With r2SCAN, we obtain for P incorporated on the S sublattice (P$_{\mathrm{S}}$) (site 1 of 2) in lithium hydrogen sulfide (LiHS) (Pmc2$_1$, #26) (1 in every 8 substituted) a lattice parameter along the a axis of 6.015 Å, a b of 4.034 Å, a unit-cell parameter c of 7.837 Å, a mean shortest interatomic distance from the doping site of 1.417 Å and a ΔV$_{atom}$/V$_{atom}$ of 1.637 %.
With PBE, we obtain for a neutral interstitial Cu atom (Cu$_{\mathrm{i}}$) in Hf1 O4 W1 (P4/mmm, #123) (supercell of 24 atoms) a largest host-atom relaxation distance of 0.163 Å.
Calculations on Cd2 Hg1 S1 Se2(100) (Imm2, #44) (film 6.4 angstroms in thickness) with PBEsol yield an EA of 4.38 eV.
With PBE, we obtain for C2 Pt1 Rb2 (P$\bar{3}$m1, #164) a lattice parameter along the a axis of 5.467 Å and a unit-cell parameter c of 5.247 Å. When it is measured, a = 5.369, c = 5.224 Å (diffraction).
With PBEsol, we obtain for Ga1 O3 Sc1 (R3c, #161) a ρ of 5.088 g/cm^3, a mean nearest-neighbour distance of 1.960 Å, a lattice parameter along the a axis of 5.173 Å, a unit-cell parameter c of 13.74 Å, an average bond length from Sc to its 6 closest atoms of 2.114 Å and an average bond length from Ga to its 6 closest atoms of 2.022 Å.
With PBEsol, we obtain for 4H-carbon(0001) (slab thickness 16.5 Å, H-passivated) a surface energy γ relative to the bulk crystal and gas-phase H$_2$ of -0.994 J m-2.
With PBE+D3(BJ), we obtain for a neutral S interstitial in 1T-HfS2 (P-3m1) (27-atom cell) a largest host-atom relaxation distance of 1.052 Å.
With r²SCAN+D3(BJ)-ATM, we obtain for Cd2Bi2O4BrCl (Pm) an electron effective mass m* of 0.58 m0.
Calculations on the (001) surface of B20 PtAl (P213) (12.2 Å film) with WC (remark: doubtful: it includes the strain energy of another functional's geometry) yield an E$_{surf}$ of 1.62 J m-2.
Calculations on Cd5 S2 Se2 Te1 (Imm2, #44) with PET-OMAD-S (machine-learned potential) (remark: without LO-TO splitting) yield a highest optical phonon frequency at Γ of 272 1/cm.
Calculations on hexagonal Ti$_3$Sn with PBE yield a density of states N(E) averaged over approximately E$_F$ ± 0.2 eV of 1.079 states/eV per atom.
Calculations on Br1 Cu3 I2(100) (Imm2, #44) (film 4.2 angstroms in thickness) with PBE yield an EA of 2.89 eV.
With PBE, we obtain for La1 Pt2 Si2(100) (P4/nmm, #129) (film 4.3 angstroms in thickness) a mean nearest-neighbour distance of 2.545 Å, a slab thickness between the outermost nuclei of 2.424 Å and a smallest interatomic separation of 2.404 Å.
With PBEsol, we obtain for Ge3 Pt4 Sn1 Y4 (P$\bar{4}$3m, #215) a density of states N(E) averaged over approximately E$_F$ ± 0.4 eV of 0.937 states/eV per atom and a highest Γ-point phonon frequency of the simulation cell of 197.1 1/cm.
Calculations on Co1 Fe1(010) (Cmmm, #65) (film 12.1 angstroms in thickness) with PBE yield a density of states N(E) averaged over approximately E$_F$ ± 0.2 eV of 0.908 states/eV per atom, an electron spin polarization in an energy window around E$_F$ of -63.94 % and a largest single-site spin moment (m$_{max}$) of 2.874 μB.
Calculations on a neutral missing Se atom (v$_{\mathrm{Se}}$) (4-fold site) in lacunar spinel GaTa$_4$Se$_8$ (26-atom cell, μ$_i$ = μ$_i$(pure element)) with PBEsol yield an E$_{form}$ of 2.90 eV.